{"formula": "MnP-type nickel germanide", "case": "-1.5% uniaxial strain along [010]", "xc": "SevenNet-0 (machine-learned potential)", "E_strained − E_unstrained [meV atom⁻¹]": 0.382, "uniaxial stress σ (positive in tension) [GPa]": -0.591}
{"formula": "BiCdRbI6", "sg": "#149", "case": "at 3 GPa", "xc": "DFT (PBEsol)", "average volume per atom [Å3/atom]": 38.6}
{"formula": "Ta3V2N5", "sg": "P-6m2", "xc": "OFR2", "remark": "doubtful: it includes the strain energy of another functional's geometry", "formation energy [eV atom⁻¹]": -1.35}
{"formula": "Cd2Ag2I3Cl3", "sg": "#8", "xc": "DFT (PBEsol)", "calculated energy gap [eV]": 0.99}
{"formula": "TiTa2Si2C5", "sg": "P3m1", "xc": "AM05", "density of states within about 0.2 eV of the Fermi energy [states/eV per atom]": 0.344}
{"formula": "NbGeAs", "sg": "#107", "xc": "DFT-LDA", "remark": "without LO-TO splitting", "highest-frequency Γ mode without LO–TO splitting [1/cm]": 236}
{"formula": "GaFe6Ge", "sg": "#123", "xc": "r²SCAN+rVV10", "formation energy [eV atom⁻¹]": -0.12}
{"formula": "BiZr2Ti2Sb", "sg": "#63", "xc": "r²SCAN+SOC", "formation energy [eV atom⁻¹]": -0.36}
{"formula": "zinc-blende beryllium selenide", "sg": "#216", "case": "-2.4% biaxial strain in the (111) plane", "xc": "hybrid DFT (HSE06)", "calculated energy gap [eV]": 3.29, "observed": "unstrained BeSe (adamantine, F-43m): band gap 4.3 eV (300 K)"}
{"formula": "Sr2CaO3", "sg": "P-3m1", "case": "+1% biaxial strain in the (0001) plane", "xc": "G0W0+BSE", "index of refraction at 589 nm (excitons included)": 1.957}
{"formula": "wurtzite gallium phosphide", "sg": "#186", "case": "at 0.5 GPa", "xc": "GW (G0W0 from PBE)", "calculated smallest direct gap [eV]": 2.040, "observed": "GaP (P63mc): band gap 2.19 eV (nanostructure, film, 10 K, photoluminescence excitation)"}
{"formula": "Ga8AuCuAg2", "sg": "#139", "xc": "BEEF-vdW", "formation energy [eV atom⁻¹]": -0.03}
{"formula": "Zn3NF3", "sg": "#221", "xc": "DFT (PBEsol)", "static dielectric constant ε_0": 15.7}
{"formula": "PtSr2H4", "sg": "#139", "xc": "N12-SX", "calculated energy gap [eV]": 1.22}
{"formula": "AgCs3O2", "sg": "#72", "xc": "vdW-DF-cx", "calculated smallest direct gap [eV]": 1.692}
{"formula": "AlB2N3", "sg": "#156", "case": "-0.5% uniaxial strain along [11-20]", "xc": "AM05", "calculated smallest direct gap [eV]": 4.096}
{"formula": "Ni2CoFe", "sg": "#123", "case": "-2% biaxial strain in the (001) plane", "xc": "hybrid DFT (HSE06)", "total magnetic moment per atom [μ_B/atom]": 1.58}
{"formula": "Au5V", "sg": "#10", "case": "+1.5% biaxial strain in the (001) plane", "xc": "HSEsol", "calculated energy gap [eV]": 0.00}
{"formula": "ZrTaO4F", "sg": "P2221", "xc": "hybrid DFT (HSE06)", "D_calc [g cm⁻³]": 6.381, "average distance from each atom to its closest neighbor [Å]": 1.941, "lattice parameter a [Å]": 4.098, "cell parameter along the b axis [Å]": 6.207, "c [Å]": 7.268, "mean bond length at the Ta site for 5-fold coordination [Å]": 1.940}
{"formula": "B2 ruthenium aluminide", "case": "+0.75% biaxial strain in the (110) plane", "xc": "hybrid DFT (HSE06)", "density of states within about 0.2 eV of the Fermi energy [states/eV per atom]": 0.630, "⟨v_F⟩ [10⁵ m/s]": 6.706, "E_strained − E_unstrained [meV atom⁻¹]": 1.978, "mean in-plane normal stress in the tension-positive convention [GPa]": 3.125}
{"formula": "SnVTa", "sg": "#74", "xc": "MACE-MPA-0 (machine-learned potential)", "polycrystalline shear modulus in the Voigt-Reuss-Hill approximation [GPa]": 69.00, "Young's modulus (Voigt–Reuss–Hill average) [GPa]": 183.3, "isotropic Poisson ratio (VRH)": 0.328, "polycrystalline longitudinal sound velocity [km/s]": 4.966, "v_t (polycrystal) [km/s]": 2.512, "Debye temperature from elastic constants [K]": 321.4}
{"formula": "La6N2O2Se3S", "sg": "#8", "xc": "DFT (r2SCAN)", "average electronic part of the relative permittivity": 5.905, "n_∞ (orientational average)": 2.430}
{"formula": "L21 AlCu2Ti", "xc": "DFT-LDA", "remark": "without LO-TO splitting", "highest-frequency Γ mode without LO–TO splitting [1/cm]": 300}
{"formula": "CuCdLa2", "sg": "#123", "case": "on the lattice of La2AgCu", "xc": "DFT (r2SCAN)", "remark": "without LO-TO splitting", "highest-frequency Γ mode without LO–TO splitting [1/cm]": 118}
{"formula": "LaCo2PbSi", "sg": "I4mm", "xc": "r²SCAN+rVV10", "average volume per atom [Å3/atom]": 18.6}
{"formula": "GaV6Ti", "sg": "#38", "case": "on the lattice of TiNb6Ga", "xc": "HSE03+SOC", "calculated energy gap [eV]": 0.00}
{"formula": "Al3InSb4", "sg": "#38", "xc": "TASK", "calculated energy gap [eV]": 1.59}
{"formula": "A15 V3Sb", "sg": "#223", "xc": "hybrid DFT (HSE06)", "formation energy [eV atom⁻¹]": -0.37}
{"formula": "ZnCdSi2P4", "sg": "#82", "xc": "DFT (r2SCAN)", "average volume per atom [Å3/atom]": 20.1}
{"formula": "Ti4GaSn", "sg": "P-6m2", "case": "-4.5% biaxial strain in the (11-20) plane", "xc": "PET-OMAD-S (machine-learned potential)", "remark": "without LO-TO splitting", "highest-frequency Γ mode without LO–TO splitting [1/cm]": 366}
{"formula": "Ga4N3As", "sg": "#156", "case": "-1.5% uniaxial strain along [1-100]", "xc": "hybrid DFT (HSE06)", "calculated energy gap [eV]": 0.00}
{"formula": "LiNi", "sg": "#221", "xc": "GW (G0W0 from PBEsol)", "calculated energy gap [eV]": 0.00}